Computed values

Mg6SSe5 (C2/m) was studied in r²SCAN, where its hole conductivity effective mass (directional harmonic mean) equals 0.425 m₀.
Nb₃Mo₅ (P4mm) was studied in r²SCAN, where its calculated density equals 9.575 g/cc, its average nearest-neighbor distance equals 2.748 angstrom, its lattice parameter along the a axis equals 3.194 angstrom, its lattice parameter c equals 12.89 angstrom and its average first-shell bond length around the Nb site equals 2.944 angstrom.
SrIrGa3 (I4mm) was studied in PBEsol, where its frequency of the lowest Γ-point optical mode (negative values denote imaginary frequencies) equals 78.60 cm-1, its ρph(300 K) in the ab plane equals 21.47 μΩ·cm, its ρc (phonon-limited, 300 K) equals 36.65 μΩ·cm, its λ equals 0.607 and its mean free path le of conduction electrons at 300 K equals 5.555 nm.
Within r²SCAN, A15 V₃Ir (+1.5% [001] uniaxial strain) is found to have a theoretical band gap of 0.0 eV. When unstrained V3Ir (A15, Pm-3n) is measured, the band gap is 0 eV (a metal, no gap).
Within PET-MAD-S 1.6 (machine-learned potential), Zr4Ta4Si3Ge (Amm2) is found to have a volume of 18 A^3/atom.
GaN (under biaxial strain of +2% in the (101̄0) plane) was studied in GAM, where its volume equals 12 A^3/atom. In experiments on unstrained GaN (P63mc), the volume is 11.52 Å³/atom (diffraction).
Within PBEsol, Nb₁₀GaGe (C2/m) is found to have a B0 of 181 GPa.
Within AM05, Ca₄MnFeN₄ (Cm) (remark: not the ground state) is found to have a density of electronic states g(E) within roughly 0.4 eV on either side of the Fermi level of 0.498 states/eV per atom, a spin polarization near the Fermi level of 22.19 % and a largest local spin magnetic moment μ_spin of 1.611 μ_B.
Within LDA, Pt₇Ni (Fm3̄m) (under biaxial strain of -1% in the (001) plane) (remark: doubtful) is found to have a magnetic moment of 0.2 μB/atom.
Al₂Se₂Te (I4₁md) (uniaxially strained by -4.5% along [100], zero transverse strain) was studied in PET-OMAD-S (machine-learned potential), where its E_strained − E_unstrained equals 10.27 meV/atom and its uniaxial stress (tension positive) equals -2.725 GPa.
AuSnAs (R3m) was studied in GW (G₀W₀@r2SCAN), where its theoretical band gap equals 1.3 eV.
Within HSE06, Ta₂CN (P3m1) is found to have a density of electronic states g(E) within roughly 0.2 eV on either side of the Fermi level of 0.436 states/eV per atom and an avg. Fermi velocity vF of 4.484 10⁵ m/s.